Computed values

Within DFT-LDA, a sheet of MoReS4 is found to have an E_vac − EF of 4.65 eV. Within PBEsol+SOC, O6Ta2V (space group No. 136) (remark: not the ground state) is found to have a net spin moment of 0.33 μ_B/atom. O4SrW (space group No. 141) (on the lattice of BaWO4) was studied in HSE06 hybrid DFT, where its B0 equals 28 GPa. In the lab, unstrained O4SrW (scheelite, I41/a) shows a bulk modulus of 63 GPa (powder, ADXRD in diamond-anvil cell). Within HSE06 hybrid DFT, Al2Bi2Se5 (space group P-3m1) (on the lattice of In2Bi2Se5) is found to have a DOS within ~0.2 eV of EF of 0.198 states/eV per atom. CrMnAl2 (space group P4/mmm) was studied in DFT-LDA, where its mean atomic volume equals 12.5 Å³/atom. Ir2RuZr (space group No. 123) was studied in vdW-DF3-opt2, where its mean atomic volume equals 15.4 Å³/atom. CdLi2STe (space group No. 156) was studied in DFT (PBEsol), where its stiffness matrix element C33 equals 53.21 GPa, its stiffness matrix element C44 equals 14.55 GPa, its Poisson's ratio νH in the Hill approximation equals 0.312, its longitudinal sound velocity vl (polycrystalline) equals 3.482 km/s, its isotropic aggregate VS equals 1.819 km/s and its Debye temperature (elastic) equals 217.3 K. C10H10Au2Cl2N2Se2 (space group P-1) was studied in r2SCAN+D3(BJ), where its calculated Eg equals 1.98 eV. Within DFT-LDA, Ni4Zn3 (space group No. 139) is found to have a DOS within ~0.2 eV of EF of 0.847 states/eV per atom. Within DFT (PBEsol), Ta3W2Si3 (space group Imm2) is found to have a formation enthalpy of -0.10 eV atom⁻¹. AlC2RuZr4 (space group No. 187) (at 12 GPa) was studied in r2SCAN meta-GGA, where its lattice parameter a equals 3.203 angstrom, its c-axis lattice parameter equals 13.84 angstrom, its density equals 6.980 g/cc, its nearest-neighbor distance averaged over all atoms equals 2.404 angstrom, its minimum first-shell coordination distance d_min of Ru equals 2.740 angstrom and its maximum first-shell Ru–neighbour separation r_max equals 2.740 angstrom. Within optB88-vdW, KRb2Ag3BiSb (space group R3m) is found to have a formation enthalpy of -0.33 eV atom⁻¹. NiCo3Al4 (space group P4/mmm) was studied in r2SCAN meta-GGA, where its formation enthalpy equals -0.59 eV atom⁻¹. Mo3Se7TeTi (space group No. 156) was studied in HSE06+D3(BJ), where its DOS within ~0.4 eV of EF equals 0.111 states/eV per atom. Within WC, BaSr2Te4Zn (space group No. 10) is found to have a mean atomic volume of 34.3 Å³/atom. ordered Ta0.25Nb0.75W0.5Mo1.5 (space group No. 71) (at 12 GPa) was studied in r2SCAN meta-GGA, where its DOS within ~0.4 eV of EF equals 0.464 states/eV per atom. Within DFT-LDA, Cu2Li2Pd (space group No. 166) is found to have a mean atomic volume of 11.7 Å³/atom. Within DFT (PBEsol), Gd2S3-type O3Y2 (-1% uniaxial strain along [010]) is found to have a calculated Eg of 2.64 eV. Measurements on unstrained O3Y2 (bixbyite, Ia-3) find a band gap of 5.5 eV. Within SOGGA, ordered ZrNBr0.25Cl0.25I0.5 (space group No. 39) is found to have an average electron effective mass of 0.42 mₑ. AgAl4CoRu3 (space group No. 42) (+3.6% biaxial strain in the (001) plane) was studied in r2SCAN meta-GGA (remark: doubtful: the average over energy may be far from the value at the Fermi level itself, and can even change the other way), where its DOS within ~0.2 eV of EF equals 0.356 states/eV per atom. Within HSE06 hybrid DFT, RuSeTeTi6 (space group No. 174) is found to have a DOS within ~0.2 eV of EF of 0.560 states/eV per atom. Within r2SCAN+D4, C5H8NO3PS (space group No. 14) (at 1.5 GPa) (remark: doubtful) is found to have an average electron effective mass of 6.93 mₑ. Within r2SCAN meta-GGA, AuMn4Ta (space group No. 216) (remark: doubtful) is found to have a B0 of 122 GPa. Within DFT (PBEsol), Al3CuIr3 (space group No. 160) (-1.2% biaxial strain in the (10-10) plane) is found to have a mean atomic volume of 13.8 Å³/atom.